Au2SnMoS6 (P21/m) was studied in r2SCAN+rVV10, where its largest atomic moment equals 0.73 μB, its magnetisation equals 0.00 T and its size of the spin polarisation at Fermi level equals 0.00 %.
FeNb2 (P42/mnm, No. 136) was studied in PBEsol, where its largest atomic moment equals 1.45 μB, its magnetisation equals 0.00 T, its size of the spin polarisation at Fermi level equals 0.00 % and its lead of parallel spins over the best other order equals -11 meV per magnetic atom.
MnCuOSe (P-1, No. 2) was studied in r2SCAN+rVV10 (remark: the magnetic order is undecided), where its largest atomic moment equals 3.92 μB, its magnetisation equals 0.00 T, its size of the spin polarisation at Fermi level equals 0.00 % and its lead of parallel spins over the best other order equals -67 meV per magnetic atom.
Within r2SCAN, ZnCo3C (Pm-3m, No. 221) is found to have a largest atomic moment of 1.19 μB, a magnetisation of 0.00 T and a lead of parallel spins over the best other order of -32 meV per magnetic atom.
MgNiO4B (Pnma, No. 62) was studied in r2SCAN+U, where its largest atomic moment equals 1.04 μB, its magnetisation equals 0.00 T and its lead of parallel spins over the best other order equals -1 meV per magnetic atom.
Within r2SCAN+U+rVV10, CsFe12Si16O48 (P1) is found to have a largest atomic moment of 3.96 μB, a magnetisation of 0.01 T and a lead of parallel spins over the best other order of -38 meV per magnetic atom.
OsIr2O6 (Pbcn, No. 60) was studied in r2SCAN, where its largest atomic moment equals 0.83 μB, its magnetisation equals 0.00 T, its size of the spin polarisation at Fermi level equals 0.00 % and its lead of parallel spins over the best other order equals -39 meV per magnetic atom.
Al8Os15Ta9 (F-43m, No. 216) was studied in r2SCAN, where its largest atomic moment equals 0.94 μB, its magnetisation equals 0.00 T, its size of the spin polarisation at Fermi level equals 0.00 % and its lead of parallel spins over the best other order equals -16.1 meV per magnetic atom.
Within r2SCAN, Ba3Sr6La6Al6Re4O35 (Immm) is found to have a largest atomic moment of 1.09 μB and a lead of parallel spins over the best other order of -386 meV per magnetic atom.
Within r2SCAN+U, Mn2K2O3 (P21/c, No. 14) is found to have a largest atomic moment of 3.91 μB, a magnetisation of 0.00 T and a lead of parallel spins over the best other order of -98 meV per magnetic atom.
Within r2SCAN+rVV10, Zn2OTe (P1, No. 1) (remark: the magnetic order is undecided) is found to have a largest atomic moment of 0.12 μB, a magnetisation of 0.02 T and a size of the spin polarisation at Fermi level of 7 %.
Al2FeGe (I4mm, No. 107) was studied in r2SCAN, where its largest atomic moment equals 2.02 μB, its magnetisation equals 0.00 T, its size of the spin polarisation at Fermi level equals 0.00 % and its lead of parallel spins over the best other order equals -75 meV per magnetic atom.
RuO3 (Cmcm) was studied in r2SCAN+rVV10, where its largest atomic moment equals 0.50 μB, its magnetisation equals 0.00 T, its size of the spin polarisation at Fermi level equals 0.00 % and its lead of parallel spins over the best other order equals -28 meV per magnetic atom.
Within r2SCAN+U, CaMnO4Se (R-3, No. 148) is found to have a largest atomic moment of 3.95 μB, a magnetisation of 0.00 T and a lead of parallel spins over the best other order of -42 meV per magnetic atom.
BiNi2Fe (Pmma, No. 51) was studied in r2SCAN+rVV10, where its largest atomic moment equals 3.16 μB and its size of the spin polarisation at Fermi level equals 38 %.
Within r2SCAN, PdMnGe (Pnma, No. 62) (remark: the magnetic order is undecided) is found to have a largest atomic moment of 3.95 μB, a magnetisation of 0.00 T, a size of the spin polarisation at Fermi level of 0.00 % and a lead of parallel spins over the best other order of -3 meV per magnetic atom. Measurements on PdMnGe (P-62m) find a net moment of 1.17 μB/atom (at 6 K).
Within r2SCAN+U, IrNi2O5 (C2/c, No. 15) is found to have a largest atomic moment of 1.38 μB, a magnetisation of 0.34 T, a size of the spin polarisation at Fermi level of 50 % and a lead of parallel spins over the best other order of 19 meV per magnetic atom.
Within r2SCAN+U, V2MnF6 (P42/mnm, No. 136) is found to have a largest atomic moment of 4.26 μB, a magnetisation of 0.10 T and a lead of parallel spins over the best other order of -7 meV per magnetic atom.
Within r2SCAN, CoCeB4 (P4/mmm, No. 123) is found to have a largest atomic moment of 0.39 μB, a magnetisation of 0.09 T, a size of the spin polarisation at Fermi level of 10 % and a lead of parallel spins over the best other order of 5 meV per magnetic atom.
Within r2SCAN, NiBi2SrSe5 (Pnma, No. 62) is found to have a largest atomic moment of 1.40 μB, a magnetisation of 0.00 T and a lead of parallel spins over the best other order of -14 meV per magnetic atom.
Within r2SCAN+U+rVV10, TiW2O7 (P-1) (remark: the magnetic order is undecided) is found to have a largest atomic moment of 0.94 μB, a magnetisation of 0.21 T and a lead of parallel spins over the best other order of 0.0 meV per magnetic atom.
Ba3CS (C2/m, No. 12) was studied in r2SCAN, where its largest atomic moment equals 0.14 μB, its magnetisation equals 0.01 T, its size of the spin polarisation at Fermi level equals 48 % and its lead of parallel spins over the best other order equals 7 meV per magnetic atom.
Ti2NiLa4N7 (Immm, No. 71) was studied in r2SCAN (remark: the magnetic order is undecided), where its largest atomic moment equals 0.68 μB, its magnetisation equals 0.00 T, its size of the spin polarisation at Fermi level equals 0.00 % and its lead of parallel spins over the best other order equals -1 meV per magnetic atom.
Within r2SCAN+U, ZnV4O9 (P4/n) is found to have a largest atomic moment of 0.69 μB, a magnetisation of 0.00 T and a lead of parallel spins over the best other order of -31 meV per magnetic atom.